crystal; symmetry; case; method; remark; result; experimental value
SnSi2C3; P3m1; -; HSE06@PBE; -; calculated direct gap Eg,dir 3.451 eV; -
gamma TiAl; -; -; DFT (PBEsol); without LO-TO splitting; highest phonon wavenumber at q = 0 (without LO–TO splitting) 312 cm⁻¹; -
SiSeI2; C2/m; -; rev-vdW-DF2; -; "density 4.779 g cm⁻³; mean NN distance 2.531 angstrom; lattice parameter along the a axis 15.08 angstrom; cell parameter along the b axis 3.593 angstrom; lattice constant c 10.46 angstrom; conventional unit-cell parameter β 117.7 deg"; -
LaLuTa2O8; C2; -; DFT (PBEsol); -; formation energy per atom -3.25 eV/atom; -
RhCo3; Cmmm; +1.6% biaxial strain in the (010) plane, other dimensions held; DFT (PBEsol); -; "near-Fermi-level density of states (DOS, window half-width ≈ 0.2 eV) 1.348 states/eV per atom; near-EF spin polarization -59.54 %; largest local magnetic moment (spin contribution) 1.920 μ_B"; -
GeCr2SiTe6; R3; -; r2SCAN+rVV10; -; average volume per atom 28.1 Å³ per atom; -
ordered Hf0.5Ti0.5S2; P2/m; +2.25% shear strain between [010] and [001]; CHGNet 0.3.0+D3(BJ) (machine-learned potential); -; frequency of the lowest Γ-point optical mode (negative values denote imaginary frequencies) -39.59 cm⁻¹; -
BaAl2SnO6; R32; at 4.5 GPa; DFT (PBE); -; electron effective mass m* 0.19 m_e; -
YZn; Pm-3m; on the lattice of LaZn; DFT (PBEsol); -; calculated band gap Eg 0.00 eV; unstrained YZn (Pm-3m): band gap 0 eV (a metal, no gap)
MnFe3; Pmm2; -; DFT (PBE); -; "near-Fermi-level density of states (DOS, window half-width ≈ 0.2 eV) 1.181 states/eV per atom; average vF 2.908 10⁵ m/s"; -
Mn3SnC; Pm-3m; -2% biaxial strain in the (001) plane; DFT (PBEsol); -; net magnetic moment μ 0.62 μB/atom; unstrained Mn3SnC (perovskite, Pm-3m): saturation moment per atom 0.42 μB (ferromagnetic, per Mn atom)
BiTaO4; Cmmm; started as P2/m; DFT (PBE); -; calculated band gap Eg 1.75 eV; BiTaO4 (P-1): band gap 3.06 eV (powder, UV-vis diffuse reflectance)
Pb2Bi2Te5; Cm; -; HSE03; -; calculated band gap Eg 0.28 eV; -
CaFe2O4; Cmcm; +2% uniaxial strain along [001], other dimensions held; SevenNet-0 (machine-learned potential); -; "total energy per atom referenced to zero strain 3.311 meV/atom; longitudinal stress in uniaxial tension (+) or compression (−) 4.716 GPa"; -
Al2Ag3In3; P-6m2; -; PET-MAD-S 1.6 (machine-learned potential); -; average volume per atom 20.2 Å³ per atom; -
KLaNb2O6; P4/mmm; -0.5% biaxial strain in the (100) plane; MACE-MPA-0 (machine-learned potential); -; average volume per atom 13.4 Å³ per atom; -